DFT results

Crystal & Symmetry & System & Functional & Result & expt. \\
\hline
Al3NP2 & P3m1 & - & B3LYP & calculated smallest direct gap 1.383 eV & - \\
MgHgS2 & P-4m2 & - & HSE06@PBE & calculated smallest direct gap 2.123 eV & - \\
yttrium lutetium nickel antimonide (Y$_{3}$LuNi$_{4}$Sb$_{4}$) & P-43m, cubic & - & DFT (LDA) & energy of mixing from LuNiSb and YNiSb in the F-43m structure 2.004 meV/atom & - \\
cesium potassium bromide (CsKBr$_{2}$) & P4/mmm, tetragonal & - & DFT-PBE & calculated band gap 4.07 eV & - \\
B2 InRh & - & - & DFT (LDA) & bulk modulus 191 GPa & - \\
A15 Ta$_{3}$Sb & - & - & DFT-PBE & density of states within about 0.2 eV of the Fermi level 0.369 states/eV per atom & - \\
alpha-aluminum hydride & - & under 15 GPa pressure & DFT-PBEsol & lattice constant a 3.971 Å; lattice constant c 11.18 Å; density 1.958 g/cm³; mean distance to the nearest neighbour 1.676 Å; shortest distance from H to its first shell of neighbours 1.676 Å; longest distance from H to its first shell of neighbours 1.676 Å & AlH3 (α, R-3c) at ambient pressure: a = 4.449, c = 11.804 Å, density = 1.477 g/cm³ \\
mercury lead fluoride (HgPb$_{3}$F$_{8}$) & Pm-3m, cubic & - & DFT (LDA) & energy of mixing from PbF2 and HgF2 in the Fm-3m structure -4.857 meV/atom & - \\
B$_{4}$PAsSb$_{2}$ & I-42m, tetragonal & - & PET-OMat-S+D3(BJ) (machine-learned potential) & formation energy 0.16 eV/atom & - \\
intermetallic AlAg & P4/mmm, tetragonal & - & DFT (LDA) & calculated band gap 0.00 eV & - \\
niobium boride (Nb$_{2}$B) & P-3m1, trigonal & - & DFT-PBE & calculated band gap 0.00 eV & - \\
rock-salt BaS & Fm-3m & at 0.5 GPa & DFT (LDA) & volume 30.7 Å³/atom & BaS (Fm-3m) at ambient pressure: volume = 32.58 Å³/atom (diffraction) \\